Calculated properties

Q: What does GGA-PBEsol give for Fe$_3$SnC in Pm-3m, #221?
A: The density is 9.040 g/cm³, the average nearest-neighbor distance is 2.056 Å, the lattice constant a is 3.798 Å and the mean distance between the iron site and the 2 closest atoms is 1.899 Å.
In experiments on Fe3SnC (Pm-3m), a = 3.85 Å (fcc ordered ternary carbide, X-ray diffraction).

Q: What does GGA-PBEsol give for CsLiPb$_2$Br$_6$ in P4/mmm, #123?
A: The density is 4.282 g/cm³, the average nearest-neighbor distance is 3.148 Å, the lattice constant a is 5.849 Å, the unit-cell parameter c is 11.72 Å and the mean distance between the lithium site and the 12 closest atoms is 4.036 Å.

Task: estimate the GGA-PBEsol result for RuGe in Pm-3m, #221 (under uniaxial strain of -1.2% in the [001] direction).
Answer: density 10.76 g/cm³, average nearest-neighbor distance 2.592 Å, d$_{min}$(Ge–first shell) 2.592 Å, longest Ge bond length in the first coordination shell 2.592 Å and average transverse strain 0.295 %

Q: What does GGA-PBE give for Ca$_2$TiNbO$_6$ in P4/mmm, #123?
A: The density is 4.239 g/cm³, the average nearest-neighbor distance is 2.109 Å, the lattice constant a is 3.959 Å, the unit-cell parameter c is 7.922 Å and the mean distance between the calcium site and the 12 closest atoms is 2.804 Å.

Q: What does GGA-PBE give for YSc$_2$Ga$_2$N$_5$ in R-3m, #166?
A: The density is 5.634 g/cm³, the average nearest-neighbor distance is 2.235 Å, the lattice constant a is 3.221 Å, the unit-cell parameter c is 38.23 Å and the mean distance between the gallium site and the 6 closest atoms is 2.207 Å.

Q: What does GGA-PBEsol give for YPtSb in F-43m?
A: The density is 9.708 g/cm³, the average nearest-neighbor distance is 2.825 Å, the lattice constant a is 6.523 Å and the mean distance between the yttrium site and the 4 closest atoms is 2.825 Å.
When it is measured, a = 6.516 Å (diffraction).

Q: What does GGA-PBE give for GeZr$_2$O$_6$ in C222, #21?
A: The density is 2.857 g/cm³, the average nearest-neighbor distance is 1.849 Å, the lattice constant a is 6.099 Å, the lattice constant b is 10.18 Å, the unit-cell parameter c is 6.575 Å and the mean distance between the zirconium site and the 4 closest atoms is 1.962 Å.

Task: estimate the GGA-PBEsol result for TiNbAl$_2$ in Pmmm, #47.
Answer: density 5.040 g/cm³, average nearest-neighbor distance 2.790 Å, lattice constant a 2.817 Å, lattice constant b 4.064 Å, unit-cell parameter c 5.605 Å and mean distance between the niobium site and the 12 closest atoms 2.835 Å